First-principles data

When a (100)-oriented surface of NiRuMo<sub>2</sub> [I4/mmm, #139] (5.7 Å film) is calculated with DFT-PBEsol, the computed band gap is 0.0 eV.
We ran HSE06+D3 on a sheet of Hf3S4Se2 [P31m] (2 layers) and found that its computed band gap is 1.7 eV.
When a (10-10)-oriented surface of Ni<sub>2</sub>Ca [P6<sub>3</sub>/mmc, #194] (8.6 Å film) is calculated with DFT-PBEsol, the computed band gap is 0.0 eV. In experiments on bulk Ni2Ca (Fd-3m), the band gap is 0 eV (a metal, no gap).
When the (11-20) surface of Mg2Pd4In3 [P-3m1] (4.5 Å film) is calculated with DFT-HSE06, the computed band gap is 0.0 eV.
When CeAgAs2 [P4/nmm] is calculated with DFT (LDA), the computed band gap is 0.0 eV.
When an ultrathin sheet of AlAsSiS [P3m1, #156] (2 layers) is calculated with GW (G0W0@HSE06), the computed band gap is 2.5 eV.
We ran DFT-PBEsol on a (001)-oriented surface of Cu<sub>4</sub>CaP<sub>2</sub> [P4<sub>2</sub>/mnm, #136] (3.7 Å film) and found that its computed band gap is 0.3 eV.
We ran DFT-HSE06 on the (0001) surface of Sc6Sn2O [P-3m1] (15.3 Å film) and found that its computed band gap is 0.0 eV.
When the (100) surface of Ca2Pd6Sb [C2/m] (9.5 Å film) is calculated with DFT-PBEsol, the computed band gap is 0.0 eV.
We ran DFT-HSE06 on CuSr<sub>2</sub> [I4/mcm, #140] and found that its computed band gap is 0.0 eV.
When the (110) surface of Sb2OS2 [Cmc21] (14.8 Å film) is calculated with HSEsol, the computed band gap is 2.2 eV.
We ran r²SCAN+rVV10 on BaSrHg4 [F-43m] and found that its computed band gap is 0.0 eV.